DFT results

Cr1 K2 O6 Re1 in Fm-3m; HSE06 hybrid DFT; volume 11.6 Å³/atom
Co3 Ir1 Lu2 in P63/mmc; r2SCAN meta-GGA; volume 15.4 Å³/atom
Co2 Cs5 O8 in C2/m; r2SCAN+U; volume 22.5 Å³/atom
Cd1 K2 N12 in P-4; r2SCAN meta-GGA; volume 20.3 Å³/atom
FeC2N4H2 in Pnnm; r2SCAN meta-GGA; volume 10.7 Å³/atom [experiment: volume 10.84 Å³/atom (293 K, diffraction)]
Mn1 O6 Sr1 Tc2 in Pmn21; r2SCAN+U; volume 11.6 Å³/atom
F7 K1 Ti1 Zr1 in Cmcm; r2SCAN meta-GGA; volume 14.6 Å³/atom
Ni2O3 (nickel sesquioxide) in Fddd; r2SCAN+U; volume 9.7 Å³/atom
Cs4NiO5 in P-1; r2SCAN+U; volume 23.8 Å³/atom
BaCuInP2 in I-4m2; r2SCAN+rVV10; volume 22.1 Å³/atom
Fe1 Mn2 O6 Ta1 in R3; r2SCAN+U; volume 11.3 Å³/atom
Au1 O1 Tl1 in Cmmm; rev-vdW-DF2; volume 28.6 Å³/atom
CsBePO4 (cesium beryllium phosphate) in Pnma; r2SCAN0; volume 14.0 Å³/atom [experiment: volume 14.15 Å³/atom (diffraction)]
SrCuO2I in Cmcm; HSE06 hybrid DFT; volume 21.4 Å³/atom
Na1 Nd1 Se2 in R-3m; DFT (PBE); volume 27.9 Å³/atom
Hf1 O5 Te1 Zr2 in Pmmn; r2SCAN meta-GGA; volume 14.1 Å³/atom
Fe1 La2 Mn1 O6 in P21/c; r2SCAN+U; volume 12.3 Å³/atom
RbBiTi2O6 in I4mm; r2SCAN+rVV10; volume 13.3 Å³/atom
Ag2PdBr6 in R-3; HSEsol; volume 26.6 Å³/atom
CsInI3 in Pm-3m; r2SCAN+rVV10; volume 44.0 Å³/atom
SrAl2S4 in I-4; DFT (PBE); volume 24.9 Å³/atom
ordered In0.4Ga0.2Al0.4P in I-4m2; r2SCAN+rVV10; volume 22.3 Å³/atom
Al1 Ir1 Mg1 in Pnma; r2SCAN meta-GGA; volume 15.5 Å³/atom
Cu2CdSe6 in Pmn21, no spin; r2SCAN meta-GGA; volume 21.5 Å³/atom
CuPt-ordered In0.5Ga0.5P in R3m; r2SCAN meta-GGA; volume 23.0 Å³/atom
Au1 Br8 Ta1 in P-1; r2SCAN+D4; volume 32.4 Å³/atom
Ag4 Gd1 Li5 in C2/m; r2SCAN meta-GGA; volume 18.0 Å³/atom
Ir1 P3 Si3 in Cm; DFT (PBE); volume 16.9 Å³/atom
Be4 K1 O7 Sb1 in P63mc; r2SCAN meta-GGA; volume 8.9 Å³/atom
BaMoF5 in C2/c; r2SCAN+U; volume 19.6 Å³/atom
NaGdHgF6 in P3; r2SCAN meta-GGA; volume 12.7 Å³/atom
Co1 Te2 Y6 in P-62m; DFT (PBE); volume 26.6 Å³/atom